DFT results

Formula  Symmetry  System  Method  Remark  Highest phonon wavenumber at q = 0 (without LO–TO splitting) [1/cm]  experiment
ScAuSi  F-43m  -  PET-OMAD-S (machine-learned potential)  without LO-TO splitting  269  -
LiHgP  F-43m  -  DFT-PBEsol  without LO-TO splitting  267  -
hexagonal close-packed Ti  -  at 12 GPa  DFT-r2SCAN  without LO-TO splitting  226  -
tetragonal SrWO4  -  -  DFT-PBEsol  without LO-TO splitting  912  highest zone-centre phonon 921 cm⁻¹ (room-temperature Raman scattering)